First-principles data

Within mBJ, BaPbHf2O6 in Pmm2, orthorhombic is found to have a conduction-band effective mass of 0.85 m0.

Pb6CdS7 in I4/mmm, tetragonal was studied in PET-OMat-S (machine-learned potential) (remark: without LO-TO splitting), where its highest-frequency Γ mode without LO–TO splitting equals 273 cm-1.

Within r²SCAN+D3(BJ), TiSHBr in R3m, rhombohedral is found to have a computed Eg of 1.24 eV.

Within EAM (force field), TiTaCu5Pt in Pmm2 (-3.6% biaxial strain in the (001) plane, other dimensions held) is found to have an elastic strain energy of 32.39 meV per atom and an average in-plane stress (σxx + σyy)/2 (tensile > 0) of -11.91 GPa.

Within r²SCAN+D3(BJ), LaSiTe3 in P-31m, trigonal (remark: doubtful) is found to have a hole effective mass (harmonic mean over directions) of 0.872 m0.

SnGePb4 in Cm, monoclinic (uniaxial [010] strain of -2%) was studied in PBEsol, where its V/N equals 36.5 Å³/atom.

FeMnNi3 in Cmcm was studied in LDA, where its DOS near EF (about ±0.2 eV) equals 0.875 states/eV per atom, its spin polarisation in the vicinity of the Fermi level equals -58.48 % and its maximum spin magnetic moment on a single atom equals 3.347 μ_B.

Ba3FeTa2O9 in P-3m1, trigonal ((0001) in-plane biaxial strain of +3%) was studied in CHGNet 0.3.0 (machine-learned potential), where its V/N equals 14.8 Å³/atom.

Within r2SCAN, Sc4Mn2Fe2Si3Ge in Pm, monoclinic (+3% (010) biaxial strain, out-of-plane dimension fixed) is found to have a DOS near EF (about ±0.4 eV) of 0.618 states/eV per atom, a spin polarisation in the vicinity of the Fermi level of -26.06 %, a maximum spin magnetic moment on a single atom of 3.708 μ_B, an elastic strain energy of 19.19 meV per atom and an average in-plane stress (σxx + σyy)/2 (tensile > 0) of 6.059 GPa.

Within MACE-MPA-0 (machine-learned potential), Mn2Co3Au3 in Pmmm, orthorhombic (at the lattice parameters of Mn2Pd3Au3) is found to have a GH of 35.59 GPa, a Young's modulus (Voigt–Reuss–Hill average) of 92.07 GPa, a polycrystalline Poisson's ratio ν (Hill average) of 0.293, a polycrystalline longitudinal sound velocity of 3.292 km s⁻¹, a shear sound speed (polycrystalline) of 1.780 km s⁻¹ and an elastic Debye temperature θD of 233.7 K.

Within PBEsol, α-zinc phosphide is found to have a V/N of 17.8 Å³/atom. Experimentally, Zn3P2 (P42/nmc) has a volume of 18.59 Å³/atom (diffraction).

Li2MgSiS4 in I-4 was studied in HSE12s, where its computed direct band gap equals 4.728 eV.

Within HSE06, Bi3S4 in R-3m is found to have a DOS near EF (about ±0.2 eV) of 0.313 states/eV per atom.

ZrPd2O6 in P-31m was studied in vdW-DF, where its V/N equals 12.0 Å³/atom.

Within LDA, SrIrRhO6 in P-31m, trigonal (remark: doubtful: it includes the strain energy of another functional's geometry) is found to have a formation energy of -1.69 eV per atom.

Within PET-OMAD-S (machine-learned potential), V5C3P2 in R-3m, rhombohedral is found to have a formation energy of -0.74 eV per atom.

Within OFR2, TiMoNiSi3 in Amm2, orthorhombic (remark: doubtful: it includes the strain energy of another functional's geometry) is found to have a formation energy of -0.35 eV per atom.

Within SCAN, Sr3PbTi2O9 in P-3m1, trigonal is found to have a V/N of 13.0 Å³/atom.

Fe3N8 in R-3m, rhombohedral (spin-parallel state) was studied in PBEsol, where its magnetization M equals 0.31 μB/atom.

Within HSE06, LaGa2 in P6/mmm (-2% uniaxial strain along [1-100]) is found to have a lowest optical-branch frequency at the BZ center (negative for an imaginary mode) of 63.70 cm-1.

Sc4CdCu2Zn in R-3m, rhombohedral was studied in r2SCAN, where its V/N equals 18.6 Å³/atom.

HfCoGa2 in Cmcm, orthorhombic was studied in r²SCAN+rVV10, where its DOS near EF (about ±0.2 eV) equals 0.417 states/eV per atom.

Within r²SCAN+rVV10, lead sulfide (PbS) in Cmcm, orthorhombic (P = 4 GPa) is found to have a d_max from Pb to its first coordination shell of 2.921 Å and a dilatation ΔV/V of -7.603 %.

germanium telluride (GeTe) in Pmma, orthorhombic was studied in r²SCAN+D3(BJ), where its DOS near EF (about ±0.2 eV) equals 0.211 states/eV per atom and its Fermi velocity averaged over the Fermi surface equals 4.557 10⁵ m/s.

Within r2SCAN, RbLi2CrO4 in I-42m, tetragonal (spins antiparallel between neighbouring (001) planes) is found to have a maximum spin magnetic moment on a single atom of 0.968 μ_B and an energy relative to the FM-initialized state of -1.19 meV per Cr atom.

CoIrNi2Cu2 in C2/m, monoclinic (at the lattice parameters of CoIrPt2Cu2) was studied in rMS-RPBEl, where its DOS near EF (about ±0.2 eV) equals 1.052 states/eV per atom, its spin polarisation in the vicinity of the Fermi level equals -46.51 % and its maximum spin magnetic moment on a single atom equals 2.091 μ_B.

Within PBEsol0, Ag2Al2STe3 in P1 (P1 order with 50% unlike pairs) is found to have a computed Eg of 2.72 eV.

Zn3SSe2 in P3m1, trigonal was studied in HSE06 (remark: doubtful: it includes the strain energy of another functional's geometry), where its formation energy equals -0.88 eV per atom.

Within HSE06, In2Al3AsP4 in R3m, rhombohedral is found to have a computed direct band gap of 1.895 eV and a hole effective mass (harmonic mean over directions) of 0.288 m0.

Ag2CuGeSe4 in I-4 was studied in r2SCAN, where its DOS near EF (about ±0.2 eV) equals 0.684 states/eV per atom.

Mo2TiN in P63/mmc, hexagonal was studied in AM05 (remark: doubtful: it includes the strain energy of another functional's geometry), where its formation energy equals -0.19 eV per atom.

Within optB88-vdW, CsRbAg2Br6 in I-4m2, tetragonal is found to have a computed Eg of 0.00 eV.